{"compound": "Ba7Mg26P7", "space_group": "P4/mmm, No. 123", "method": "DFT-r2SCAN", "remark": "the magnetic order is undecided", "magnetic moment [μ_B/atom]": 0.07}
{"compound": "PdPtTe3", "space_group": "R-3m", "method": "rev-vdW-DF2", "density [g/cm^3]": 9.44, "formation energy ΔE_cp relative to the most competing phases [meV/atom]": 8, "density of states at the Fermi energy [per eV per atom]": 0.36}
{"compound": "Ca3Au6Ga5", "space_group": "Immm, No. 71", "method": "PBEsol, Reuss's bound at 300 K", "PBEsol-calculated K_Reuss at room temperature [GPa]": 79.2}
{"compound": "La4OsBr4", "space_group": "C2/c", "method": "DFT-r2SCAN", "formation energy ΔE_cp relative to the most competing phases [meV/atom]": 37}
{"compound": "CdSnF6", "space_group": "R-3, No. 148", "method": "DFT-r2SCAN", "volume [A^3/atom]": 15.0, "experimental value": "volume 15.06 Å³/atom (diffraction)"}
{"compound": "ordered Hg0.5Cd0.5I2", "space_group": "Pban, No. 50", "method": "DFT-HSE06", "calculated E_gap [eV]": 2.40}
{"compound": "Si3H2Se", "space_group": "C2/m", "method": "r2SCAN+rVV10", "density [g/cm^3]": 2.29, "formation energy ΔE_cp relative to the most competing phases [meV/atom]": 80, "atomisation energy per atom [eV per atom]": 3.69}
{"compound": "Tl3TaSe4", "space_group": "I-43m, No. 217", "system": "temperature: 600, doping: 21", "method": "a constant relaxation time in r2SCAN with spin-orbit coupling", "CRTA Seebeck coefficient α at an n-type doping level of 10²¹ cm⁻³ and 600 K [μV/K]": -124, "p-type Seebeck coefficient S (CRTA, p = 10²¹ cm⁻³, T = 600 K) [μV/K]": 152}
{"compound": "RbCaRhH6", "space_group": "R3m, No. 160", "system": "wavelength: 1064", "method": "crystal optics for second-harmonic generation (r2SCAN's bands, shifted to HSE06's gap)", "spatial walk-off in the optimum phase-matching direction for SHG of 1064 nm light [°]": 5.0, "optical anisotropy Δn (1064 nm)": 0.147, "short-wavelength phase-matching limit of the SHG output [nm]": 297}
{"compound": "Ga(NH3)F2", "space_group": "P1", "method": "r2SCAN+D4", "ΔH_f [eV per atom]": -1.32}
{"compound": "BaTi4S8", "space_group": "R-3m, No. 166", "method": "DFT-r2SCAN", "net transport spin polarization along the majority-spin direction [%]": 12, "smallest principal plasma frequency [eV]": 0.44, "largest principal plasma frequency [eV]": 2.92, "resistivity–MFP product [10⁻¹⁶ Ω m²]": 30.6, "ρ × λ (best axis) [10⁻¹⁶ Ω m²]": 20.6, "resistivity scaling figure of merit ρ_0 × λ (worst axis) [10⁻¹⁶ Ω m²]": 814.7}
{"compound": "AgBrF4", "space_group": "C2/m, No. 12", "method": "r2SCAN+rVV10", "ΔH_f [eV per atom]": -1.06}
{"compound": "SrSnN2", "space_group": "I-42d, No. 122", "method": "DFT-r2SCAN", "calculated E_gap [eV]": 1.59}
{"compound": "CaAc2Te7", "space_group": "Pmmn, No. 59", "method": "r2SCAN+rVV10", "width of the transparency window above the lowest plasmon [eV]": 0.00, "width of the energy window where the principal components of Re ε differ in sign [eV]": 1.96, "chroma C*": 42, "color coordinate L*": 71, "CIELAB red–green component": 16, "CIELAB b*": 39}
{"compound": "NaTa(BO3)2", "space_group": "P-31c, No. 163", "method": "DFT-r2SCAN", "ΔH_f [eV per atom]": -2.73}
{"compound": "CsSc(CO3)2", "space_group": "R-3m, No. 166", "method": "DFT-HSE06", "volume [A^3/atom]": 14.8}